DFT results

BeCN₂ in I-42d, #122 was studied in PBEsol, where its calculated smallest direct gap equals 4.327 eV.
Within PBEsol, TaLaMg₂O₆ in R-3, #148 (at 5 GPa) is found to have a calculated smallest direct gap of 4.351 eV.
Within ωB97X, ZrHfSi₂C₄ in P3m1, #156 (+4.5% biaxial strain in the (0001) plane, other dimensions held) is found to have a calculated smallest direct gap of 6.352 eV and a median energy of the optical transitions of 10.28 eV.
CAl₄Cl₆O in R3m, #160 (at 2 GPa) was studied in N12, where its calculated smallest direct gap equals 2.467 eV.
Within HSE06, SrMg2P2O8 in P-3 is found to have a calculated smallest direct gap of 6.710 eV.
kesterite-type ZnCu₂GeSe₄ was studied in B3PW91, where its calculated smallest direct gap equals 1.421 eV. In the lab, ZnCu2GeSe4 (I-4) shows a band gap of 1.38 eV (powder, diffuse reflectance).
SnBi2PbO6 in R3 was studied in GW (G₀W₀@r2SCAN), where its calculated smallest direct gap equals 3.018 eV.
B₂AsBi in R3m, #160 (-2% uniaxial strain along [11-20]) was studied in r2SCAN (remark: doubtful: the gap is so narrow that the bands may be crossed or inverted), where its calculated smallest direct gap equals 0.248 eV.
C₄O₂S₄ in P2₁/c, #14 (at 1.5 GPa) was studied in HSE06+D3, where its calculated smallest direct gap equals 3.481 eV and its hole mass (harmonic mean over directions) equals 2.882 m_e.
Within TM, PbSr₃O₄ in Pm-3m, #221 is found to have a calculated smallest direct gap of 1.473 eV.
Within HSE06+D3, C16H11BrO in P21/c is found to have a calculated smallest direct gap of 2.760 eV and a hole mass (harmonic mean over directions) of 4.396 m_e.
Al₂ScLaO₆ in P4/mmm, #123 (at 3 GPa) was studied in r2SCAN+rVV10, where its calculated smallest direct gap equals 2.966 eV.
Within HSE06, Rb₂GeBr₄ in I4/mmm, #139 (on the lattice of Cs2GeBr4) is found to have a calculated smallest direct gap of 1.869 eV.
Within SCAN+rVV10, C8H9NOS in P-1 (at 1.5 GPa) is found to have a calculated smallest direct gap of 3.712 eV.
Within M06, cubic Cu₃N is found to have a calculated smallest direct gap of 2.593 eV. In the lab, Cu3N (cubic anti-ReO3, Pm-3m) shows a smallest direct gap of 1.68 eV (film, 300 K, FTIR transmission and reflection).
Within r2SCAN-L, K₂TeBr₄I₂ in C2/m, #12 (-1% biaxial strain in the (010) plane) is found to have a calculated smallest direct gap of 2.221 eV.